{"compound": "cubic La₃YN", "space_group": "Pm3̄m, No. 221", "system": "same cell size and shape as La₃InN", "method": "WC", "theoretical band gap [eV]": 0.00}
{"compound": "HfSSe", "system": "isolated sheet", "method": "DFT-PBE", "electron affinity [eV]": 4.94}
{"compound": "hcp magnesium", "method": "LDA (VWN)", "resistivity times mean free path, ρλ (in the basal plane) [10⁻¹⁶ Ω m²]": 9.519, "resistivity times mean free path, ρλ (along c) [10⁻¹⁶ Ω m²]": 8.513}
{"compound": "monoclinic Ti₃NiSi₄", "space_group": "Pm, No. 6", "system": "+0.75% biaxial strain parallel to (001)", "method": "DFT (r2SCAN)", "theoretical band gap [eV]": 0.00}
{"compound": "monoclinic NiFe", "space_group": "C2/m, No. 12", "experimental value": "NiFe (alloy, Fm-3m): ordered moment 2.6 μB (for Fe, neutron diffuse scattering)", "method": "DFT (LDA)", "density of states within about 0.2 eV of the Fermi level [states/eV per atom]": 0.836, "mean Fermi velocity [10⁵ m/s]": 3.146, "spin polarisation near the Fermi level [%]": -61.89, "largest spin moment on one atom [μB]": 2.674}
{"compound": "orthorhombic NaInOS", "space_group": "Pmm2, No. 25", "method": "DFT-PBE", "lattice constant a [Å]": 3.592, "lattice constant b [Å]": 3.953, "lattice constant c [Å]": 5.982, "density [g/cm³]": 3.634, "mean distance to the nearest neighbour [Å]": 2.272}
{"compound": "rhombohedral Y₅Ga₂N₇", "space_group": "R3m, No. 160", "method": "DFT-PBEsol", "electron effective mass [m_e]": 0.18}
{"compound": "trigonal Mo₂SSe₂Te", "space_group": "P3m1, No. 156", "method": "MACE-MPA-0+D3(BJ) (machine-learned potential)", "remark": "without LO-TO splitting", "highest zone-center phonon [cm-1]": 413}
{"compound": "H₄NF-I", "experimental value": "volume 10.17 Å³/atom (diffraction)", "method": "DFT (LDA)", "volume [Å³/atom]": 9.6}
{"compound": "rhombohedral MgCuO₂", "space_group": "R3̄m, No. 166", "method": "TPSS", "density of states within about 0.2 eV of the Fermi level [states/eV per atom]": 0.804, "mean Fermi velocity [10⁵ m/s]": 1.309, "spin polarisation near the Fermi level [%]": -100, "largest spin moment on one atom [μB]": 0.613}
{"compound": "LiNbO3-type magnesium metasilicate", "experimental value": "MgSiO3 (Pbca): volume 10.41 Å³/atom (diffraction)", "method": "DFT (r2SCAN)", "volume [Å³/atom]": 8.4}
{"compound": "Al2TaNbO8", "space_group": "C2/m", "method": "PBE+U", "theoretical band gap [eV]": 1.40}
{"compound": "rhombohedral Rb₂LiCr₃F₁₂", "space_group": "R3̄m, No. 166", "method": "PBE+U", "formation energy [eV/atom]": -3.11}
{"compound": "cubic Tl₂TeCl₆", "space_group": "Fm3̄m, No. 225", "system": "uniaxial strain ∥ [001]: -1%", "method": "DFT-PBE", "electron effective mass [m_e]": 0.45}
{"compound": "CsCdBr3", "space_group": "Pm-3m", "system": "on the lattice of CsPbBr3", "method": "PBEsol+D3", "remark": "doubtful: the gap is so narrow that the bands may be inverted", "electron effective mass [m_e]": 0.12}
{"compound": "tetragonal HfSn₃Se₈", "space_group": "I4̄2m, No. 121", "system": "+0.75% biaxial strain parallel to (001)", "method": "DFT-PBEsol", "strain normal to the (001) plane [%]": -0.759}